Crystal, Symmetry, System, Functional, Remark, Result, experiment
GaY₃O₆, "R3, no. 146", -, PET-OMAD-S (machine-learned potential), -, "arithmetic mean of the Voigt and Reuss shear moduli 57.17 GPa; E_Hill 151.7 GPa; maximum phonon frequency at Γ (simulation cell) 600.4 1/cm; mixing energy relative to Ga₂O₃ and Y₂O₃ in the R3̄c structure 53.89 meV/atom; Poisson's ratio (Voigt–Reuss–Hill average) 0.327; speed of sound (longitudinal, polycrystalline) 6.328 km s⁻¹", -
Ag₂La₂O₅, "C2/m, no. 12", -4.5% biaxial strain in the (100) plane, HSE06, -, electronic DOS in a window of about ±0.2 eV centered on the Fermi energy 0.206 states/eV per atom; E_strain 45.91 meV/atom; average in-plane stress (tensile positive) -11.29 GPa, -
Fe₂CaAs₂, "P3̄m1, no. 164", -, MS-B86bl, not the ground state, electronic DOS in a window of about ±0.2 eV centered on the Fermi energy 0.519 states/eV per atom; DOS spin polarization near EF -29.76 %; max. atomic spin moment ms 2.604 Bohr magnetons, "Fe2CaAs2 (orthorhombic low-temperature phase, Fmmm): ordered moment = 0.8 μB (single crystal, for Fe, neutron diffraction)"
Zn6HgSe3Te4, R3m, -, PBEsol, without LO-TO splitting, ω_max(Γ) 226 1/cm, -
SnAgBaSb, "Cmcm, no. 63", -, r2SCAN, -, ΔEf -0.61 eV per atom, -
K2AgRhF6, Fm-3m, -, LDA, -, theoretical energy gap 1.19 eV, -
ordered Zn₀.₅Hg₀.₅O, "C2/c, no. 15", -, HSE06, -, maximum phonon frequency at Γ (simulation cell) 643.2 1/cm, -
Cu₃Rh₂Ba, "P6/mmm, no. 191", on the lattice of BaRh2Zn3, PBEsol, -, electronic DOS in a window of about ±0.2 eV centered on the Fermi energy 1.028 states/eV per atom, -
Ga₆InP₇, "R3m, no. 160", +2% biaxial strain in the (0001) plane, HSE06, -, theoretical energy gap 1.80 eV, -
AlCuNiTa, "F4̄3m, no. 216", on the lattice of TaIrCuAl, LDA, -, total magnetic moment per atom 0.00 Bohr magnetons per atom, -
L10 PtV, -, +3% biaxial strain in the (100) plane, PBEsol, -, electronic DOS in a window of about ±0.2 eV centered on the Fermi energy 0.763 states/eV per atom; mean carrier speed at the Fermi energy 4.327 10⁵ m/s; E_strain 44.67 meV/atom; average in-plane stress (tensile positive) 16.53 GPa, -
AuTi₃N, "P6₃/mmc, no. 194", -, PET-OMat-S (machine-learned potential), -, volume 14.2 Å3/atom, -
Zn₄ScY, "C2/m, no. 12", -, r2SCAN, -, wavenumber of the lowest-lying optical phonon at the Brillouin zone centre (negative if imaginary) 59.03 1/cm, -
As₂Se₃, "C2/m, no. 12", -, r2SCAN+D3(BJ), -, wavenumber of the lowest-lying optical phonon at the Brillouin zone centre (negative if imaginary) 45.60 1/cm, -
AgInGa4Te3SSe4, Cm, -, PBEsol, -, average electron effective mass 0.08 m_0, -
NiPtFe, "I4mm, no. 107", +2.4% biaxial strain in the (110) plane, MS1, -, electronic DOS in a window of about ±0.2 eV centered on the Fermi energy 0.613 states/eV per atom; mean carrier speed at the Fermi energy 5.177 10⁵ m/s; DOS spin polarization near EF -40.89 %; max. atomic spin moment ms 3.071 Bohr magnetons; E_strain 9.722 meV/atom; average in-plane stress (tensile positive) 4.794 GPa, -
BeLi2Cl4, I-42m, -, TM, -, theoretical energy gap 6.39 eV, -
PtZrHfSe₆, "P3m1, no. 156", +1.12% shear strain between [11-20] and [1-100], HSE06+D3(BJ), doubtful: the gap is so narrow that the bands may be crossed or inverted, theoretical energy gap 0.12 eV, -
Ta5Co, Cmmm, -, MACE-MPA-0 (machine-learned potential), -, ΔEf 0.03 eV per atom, -
NbTa₂B₆, "P6/mmm, no. 191", -, PBEsol, -, "elastic stiffness constant C33 476.4 GPa; elastic stiffness constant C44 238.8 GPa; Poisson's ratio (Voigt–Reuss–Hill average) 0.217; speed of sound (longitudinal, polycrystalline) 7.559 km s⁻¹; S-wave velocity of the polycrystalline material 4.542 km s⁻¹; θD^el 717.8 K", -
Fe₂AsPTe₂, "P1̄, no. 2", -, HSEsol, -, volume 16.4 Å3/atom, -
GaLi₂Rh, "P4/mmm, no. 123", -, PET-MAD-S 1.6 (machine-learned potential), without LO-TO splitting, ω_max(Γ) 488 1/cm, -
Zn₂Ni₃Y, "P6/mmm, no. 191", on the lattice of YNi3Cu2, r2SCAN+rVV10, -, electronic DOS in a window of about ±0.2 eV centered on the Fermi energy 0.509 states/eV per atom; max. atomic spin moment ms 0.000 Bohr magnetons, -
ordered Hf₀.₅Zr₀.₂₅Ti₀.₂₅SSe, "P1, no. 1", -, HSE06+D3(BJ), -, ΔEf -1.62 eV per atom, -
AgBSe₂, "C2/m, no. 12", -, HISS, -, electronic DOS in a window of about ±0.2 eV centered on the Fermi energy 0.235 states/eV per atom, -
ordered Hf₀.₇₅Ti₀.₂₅C, "Pmmm, no. 47", -, PBEsol, -, bulk resistivity at room temperature 16.2 μΩ·cm, -
Pt₃Hf₅, "P4̄m2, no. 115", +2% uniaxial strain along [001], PBEsol, -, wavenumber of the lowest-lying optical phonon at the Brillouin zone centre (negative if imaginary) 64.19 1/cm, -
Al₆As₅Sb, "C222, no. 21", at 2 GPa, PET-OMAD-S+D3(BJ) (machine-learned potential), -, volume 22.5 Å3/atom, -
Ta2Zr2GeSi, P4mm, -, r2SCAN, -, mass per unit volume 9.985 g/cm^3; ⟨dNN⟩ 2.631 angstrom; cell length a 3.787 angstrom; lattice constant c 7.480 angstrom; ⟨d⟩ from the Zr site to its 8 NNs 2.754 angstrom, -
InPdNb₃Hf, "P1, no. 1", -, PET-MAD-S 1.6 (machine-learned potential), -, ΔEf -0.20 eV per atom, -
Mg₅Cd₂O₇, "R3m, no. 160", -, r2SCAN, -, wavenumber of the lowest-lying optical phonon at the Brillouin zone centre (negative if imaginary) 33.35 1/cm; mean high-frequency relative permittivity 3.454; long-wavelength index of refraction (isotropic average) 1.858, -
CsRbAgSb, Ama2, +3% biaxial strain in the (001) plane, r2SCAN, -, cell length a 6.923 angstrom; unit-cell edge length b 8.741 angstrom; lattice constant c 11.21 angstrom; mass per unit volume 4.387 g/cm^3; ⟨dNN⟩ 3.239 angstrom; shortest Ag–X distance (X in the first shell) 2.717 angstrom, -